Computed values

When TbS in Pm-3m is calculated with GGA-PBEsol (remark: 4f levels left out), the calculated electronic band gap is 0.00 eV. When FeTi2O5 in Cmcm (temperature: 166) is calculated with r²SCAN+U (remark: without scattering by spins), the lattice thermal conductivity along the most conductive direction at 166 K (BTE, r2SCAN+U) is 16.52 W m-1 K-1, the κ$_{l}$,avg (166 K, isotopically pure, BTE, r²SCAN+U) is 16.16 W m-1 K-1, the κ$_{L}$ along a at 166 K (BTE, r2SCAN+U) is 16.52 W m-1 K-1, the r2SCAN+U phonon thermal conductivity in the b direction at 166 K from the Boltzmann transport equation is 15.95 W m-1 K-1 and the c-axis lattice thermal conductivity at 166 K from the Boltzmann transport equation with r2SCAN+U is 15.72 W m-1 K-1. When Ti$_{5}$In$_{2}$Sb in I4/mcm, tetragonal is calculated with r²SCAN, the formation enthalpy is -0.26 eV/atom. We ran r²SCAN on DyRu2B in Pnma and found that its crystallographic density D$_{x}$ is 10.50 g/cm³, its decomposition energy (negative if stable) is 12 meV/atom and its total DOS at the Fermi energy is 0.33 per eV per atom. When Li$_{2}$HfWO$_{6}$ in R3, rhombohedral is calculated with Boltzmann equation in r²SCAN, the fractional contribution of intermode tunnelling to κ$_{ph}$ at room temperature from the phonon Boltzmann equation in r2SCAN is 8.41 %, the lattice thermal conductivity anisotropy ratio κ$_{max}$/κ$_{min}$ at room temperature (BTE, r2SCAN) is 1.28, the lattice thermal conductivity along the least conductive direction at room temperature (BTE, r2SCAN) is 4.53 W m-1 K-1, the mean relative phonon linewidth at room temperature (BTE, r2SCAN) is 2.99 %, the isotropic average of the lattice thermal conductivity tensor at room temperature (Boltzmann transport, r2SCAN meta-GGA) is 4.95 W m-1 K-1 and the r²SCAN κ$_{l}$,avg at room temperature and grain size d = 20 nm is 2.61 W m-1 K-1. We ran strained cells' stresses (r²SCAN+rVV10) on indium(II) telluride in P6$_{3}$/mmc, hexagonal (temperature: 300, bands: hse06, carriers: electrons, doping: 19) and found that its longitudinal modulus M passed to AMSET is 40 GPa. We ran HSE06, of the electrons alone, at long wavelengths on CdAlBiTe in R3m, rhombohedral and found that its birefringence magnitude is 0.145 and its refraction index is 3.311. We ran HSE on InSiS$_{3}$ in P$\bar{3}$1m, trigonal and found that its calculated smallest direct gap is 2.91 eV. We ran Boltzmann equation in r²SCAN+rVV10 on Ac$_{3}$InS$_{6}$ in Cmc2$_{1}$, orthorhombic and found that its fractional contribution of intermode tunnelling to κ$_{ph}$ at room temperature from the phonon Boltzmann equation in r2SCAN is 4.04 %, its maximum-to-minimum directional phonon thermal conductivity ratio at room temperature from vdW-corrected r²SCAN is 1.47, its minimum over directions of the lattice thermal conductivity (LTC) at room temperature using r²SCAN with a dispersion correction is 2.85 W m-1 K-1, its mean phonon Γ/ω (r2SCAN+vdW, 300 K) is 1.4 % and its isotropic average of the lattice thermal conductivity tensor at room temperature (Boltzmann transport, r2SCAN meta-GGA) is 3.40 W m-1 K-1. When La$_{3}$Rh$_{7}$Pd$_{2}$ in R$\bar{3}$m, rhombohedral is calculated with r²SCAN, the spectral width of the hyperbolic region is 0.00 eV, the chroma C* is 4, the color coordinate L* is 82, the redness (a*) is 1, the b* color value (+ yellow, − blue) is 4 and the smallest principal plasma frequency ħω_p is 2.67 eV. When lithium metaplumbate in C2/c, monoclinic is calculated with HSE, the formation enthalpy is -1.42 eV/atom. When NdRh3H6 in Cm is calculated with r²SCAN, with independent particles, the Im(ñ) of the film at 365 nm is 1.31 and the thin-film refractive index (n) at λ = 365 nm is 2.61. We ran HSE on cadmium diphosphide in Pna2$_{1}$, orthorhombic and found that its largest principal value of the lattice thermal conductivity tensor at room temperature (HSE06, phonon BTE) is 11.11 W m-1 K-1. When a PdTe$_{5}$(1 1 0) slab in P2/m, monoclinic is calculated with r²SCAN+rVV10, the WF is 4.81 eV. We ran r²SCAN on A15 Nb3Sn in Pm-3n (remark: the magnetic order is undecided) and found that its site magnetic moment (max.) is 0.10 μ_B, its magnetisation μ$_{0M}$ is 0.08 T, its absolute spin polarisation at the Fermi level is 19 % and its E(lowest non-FM order) − E(FM) is 2 meV per magnetic atom. We ran GGA-PBEsol on Fe$_{3}$Co$_{4}$ in I4/mmm, tetragonal and found that its mean current spin polarization ⟨P⟩ (e-ph scattering only) is 96 %, its phonon-limited current spin polarization P, maximized over direction is 98 %, its magnitude of the mean spin polarization P of the phonon-limited conductivity is 96 % and its phonon-limited resistivity along the most conductive direction at room temperature is 2.33 μΩ·cm. When CuIn$_{3}$Se$_{5}$ in P1, triclinic is calculated with r²SCAN, from the elastic constants, the compressional wave speed in the polycrystal is 3.27 km/s, the polycrystalline shear wave velocity v$_{s}$ is 1.82 km/s and the elastic Debye temperature is 197 K. We ran r²SCAN+rVV10 on a Nb$_{2}$AuAl$_{3}$(20$\bar{2}$1) slab in P6$_{3}$/mmc, hexagonal and found that its specific surface energy is 2.21 J m⁻². When Bi2MoO6 in Aea2 is calculated with HSE, the cell volume per atom is 14.3 A^3/atom. Experiment gives Bi2MoO6 (Pca21) a volume of 13.62 Å³/atom (diffraction). We ran r²SCAN+D4 on LaTa$_{2}$SbO$_{9}$ in Cmcm, orthorhombic and found that its total magnetic moment per atom is 0.00 Bohr magnetons per atom. We ran GGA-PBEsol on La2Te in R-3m (wavelength: 633, thickness: 10) and found that its smallest principal plasma frequency ħω_p is 1.94 eV, its second-highest principal plasma energy divided by the highest is 1, its spectral reflectance at 633 nm is 41 %, its −ε$_{1}$/ε$_{2}$ at 633 nm is 0.19, its color coordinate L* is 64 and its redness (a*) is 10. When nickel(II) pyrovanadate in P2$_{1}$/c, monoclinic is calculated with derived from displacements and Berry phases for the dielectric response (r²SCAN+U), the mean polar phonon frequency is 353 cm^-1. When FeIrO$_{4}$ in I4$_{1}$md, tetragonal is calculated with Boltzmann equation in r²SCAN+U, the coherence fraction κ$_{C}$/κ$_{L}$ at room temperature (r2SCAN+U, BTE) is 1.77 % and the mean relative phonon linewidth at room temperature (BTE, r2SCAN+U) is 1.10 %. We ran r²SCAN on Fe$_{4}$Zn in I4/m, tetragonal and found that its site magnetic moment (max.) is 2.82 μ_B, its magnetisation μ$_{0M}$ is 2.04 T, its absolute spin polarisation at the Fermi level is 48 % and its E(lowest non-FM order) − E(FM) is 87 meV per magnetic atom.